DFT results

Mn_Ta in C15 TaV₂ (substituted fraction x = 1/8) was studied in optPBE-vdW, where its electronic density of states near the Fermi level (within about 0.4 eV) equals 1.262 states/eV per atom, its total spin magnetic moment of the cell equals 0.076 μ_B and its maximum atom-resolved spin moment equals 1.856 μ_B.

Within hybrid DFT (HSE06), the HfTi₃C₂N₂(110) surface (space group P4mm) (d_slab = 10.9 Å) is found to have a WF of 3.11 eV.

Cd_In (site 1 of 5) in In₅Al₂NP₆ (space group Cm) (doped with 10% cadmium) was studied in HLE16, where its computed largest energy gap near the Fermi level equals 1.261 eV and its computed HOMO-LUMO gap equals 0.000 eV.

Pb substituting for Si (site 1 of 3) in Y2Ir3Si5 (space group C2/c) (1 in 20) was studied in optPBE-vdW, where its electronic density of states near the Fermi level (within about 0.4 eV) equals 0.349 states/eV per atom.

Within DFT (r2SCAN), Cu₂HfSe₃ (space group C2/m) is found to have a volume per atom of 20.9 Å³ per atom.

The (010) surface of Y3BiTe2 (space group C2/m) (13.0 Å film) was studied in hybrid DFT (HSE06) (remark: doubtful: it includes the strain energy of another functional's geometry), where its surface energy equals 0.71 J/m^2.

BaPtPdAl2 (space group Cmme) was studied in hybrid DFT (HSE06) (remark: doubtful: it includes the strain energy of another functional's geometry), where its formation enthalpy equals -0.91 eV atom⁻¹.

Ti4MnIr (space group P4/mmm) was studied in DFT-PBEsol, where its formation enthalpy equals -0.43 eV atom⁻¹.

Within mBEEF, NbRhNi (space group Amm2) is found to have an electronic density of states near the Fermi level (within about 0.2 eV) of 0.574 states/eV per atom.

Within DFT-PBEsol, Co_Cu in Ni₂CuIn₂ (space group P3̄m1) (substituted fraction x = 1/6) is found to have a substitution energy of 0.60 eV.

Within hybrid DFT (HSE06), the (110) surface of rutile VO2 (space group P42/mnm) (9.6 Å film) (remark: doubtful: it includes the strain energy of another functional's geometry) is found to have a surface energy of 0.30 J/m^2.

Within DFT (r2SCAN), the V₅Se₂S₂(001) surface (space group C2/m) (d_slab = 6.4 Å) (remark: doubtful) is found to have a WF of 3.74 eV.

Within DFT (LDA), the (001) surface of La3GeS2 (space group Immm) (6.3 Å film) (remark: doubtful: it includes the strain energy of another functional's geometry) is found to have a surface energy of 1.06 J/m^2.

K₆MnTe₄ (space group P6₃mc) was studied in PBEsol+DMFT, where its largest lasting magnetic moment of any d shell in the paramagnetic regime equals 4.816 μ_B and its largest equal-time local magnetic moment of any d shell equals 4.835 μ_B.

Experiment gives undoped YTaO4 (C2/c) a band gap of 5.0 eV (transmittance). Within hybrid DFT (HSE06), Ru_Ta in M-yttrium tantalate (substituted fraction x = 1/4) is found to have a computed largest energy gap near the Fermi level of 2.393 eV, a computed HOMO-LUMO gap of 2.393 eV, a total spin magnetic moment of the cell of 3 μ_B and a maximum atom-resolved spin moment of 2.054 μ_B.

When Te (P3121) is measured, a = 4.457, c = 5.927 Å (trigonal (A8)). tellurium (space group P3₁21) was studied in DFT (r2SCAN), where its a-axis lattice constant equals 4.606 Å and its c equals 5.911 Å.

Within DFT-PBEsol, Ag₃SiTe₄ (space group Pmn2₁) is found to have an electronic density of states near the Fermi level (within about 0.4 eV) of 0.488 states/eV per atom.

A (010) thin film of PdNiSn (~9 Å thick, indexed on the ordered crystal's axes, outermost Pd replaced by Au) was studied in hybrid DFT (HSE06), where its electronic density of states near the Fermi level (within about 0.2 eV) equals 0.315 states/eV per atom.

Within MACE-MPA-0 (machine-learned potential), CeRuAsO (space group P4/nmm) is found to have a formation enthalpy of -1.95 eV atom⁻¹.

The (100) surface of Ba3GeO (space group Pnma) (3.8 Å film) was studied in hybrid DFT (HSE06), where its valence band maximum below the vacuum level equals 2.17 eV.

V_Pd (q = 0) (site 5 of 7) in PtPd₁₄Bi (space group Amm2) (32-atom supercell) was studied in DFT-PBEsol, where its electronic density of states near the Fermi level (within about 0.4 eV) equals 1.460 states/eV per atom.

Within DFT-PBEsol, O_N (next to 2 Hf, 2 Ti and 2 Zr) in HfZr₂TiN₂ (space group Amm2) (substituted fraction x = 1/8) is found to have a substitution energy of -1.45 eV.

V_As (q = 0) in HfZrSbAs (space group P6̄m2) (supercell size: 32 atoms, reference: pure elements) was studied in hybrid DFT (HSE06) (remark: doubtful: it includes the strain energy of another functional's geometry), where its defect formation enthalpy ΔHf equals 4.77 eV.

Se_Ir in rutile-type iridium dioxide (doped with 25% selenium) was studied in HISS, where its electronic density of states near the Fermi level (within about 0.4 eV) equals 0.227 states/eV per atom.

Within DFT (r2SCAN), the Y₃CBi(101) surface (space group P4/mbm) (d_slab = 7.9 Å) is found to have a WF of 2.86 eV.

Within HSE12s+SOC, TaCuZn₂ (space group Cmmm) is found to have an electronic density of states near the Fermi level (within about 0.4 eV) of 0.310 states/eV per atom.

SnTa₂Te₆ (space group P1̄) was studied in TM, where its electronic density of states near the Fermi level (within about 0.4 eV) equals 0.509 states/eV per atom.

Within MACE-MPA-0 (machine-learned potential), Nb₅V₃Pd (space group Imm2) is found to have a Hill shear modulus of 42.86 GPa, a VRH-averaged elastic modulus E of 119.0 GPa, a frequency of the highest optical mode at Γ in the computed cell of 212.9 cm^-1, an energy relative to the composition-weighted average of Nb₈Pd and V₈Pd in their I4/mmm forms of 19.81 meV per atom, a Voigt-Reuss-Hill Poisson ratio ν_VRH of 0.388 and a polycrystalline longitudinal sound velocity of 5.349 km/s.

Within r2SCAN+rVV10, CdGaAsS (space group R3m) is found to have a computed band gap of 0.93 eV.

A neutral Ag vacancy in La3RhAg2In3 (space group P31m) (27-atom cell, from the pure elements) was studied in DFT-PBEsol, where its defect formation enthalpy ΔHf equals 0.95 eV.

Ta₂NiRh₃ (space group C2) was studied in DFT-PBEsol, where its electronic density of states near the Fermi level (within about 0.4 eV) equals 1.007 states/eV per atom.

Within hybrid DFT (HSE06), Si_B in Ga₄BAs₅ (space group R3m) (substituted fraction x = 1/4) is found to have a computed HOMO-LUMO gap of 0.000 eV.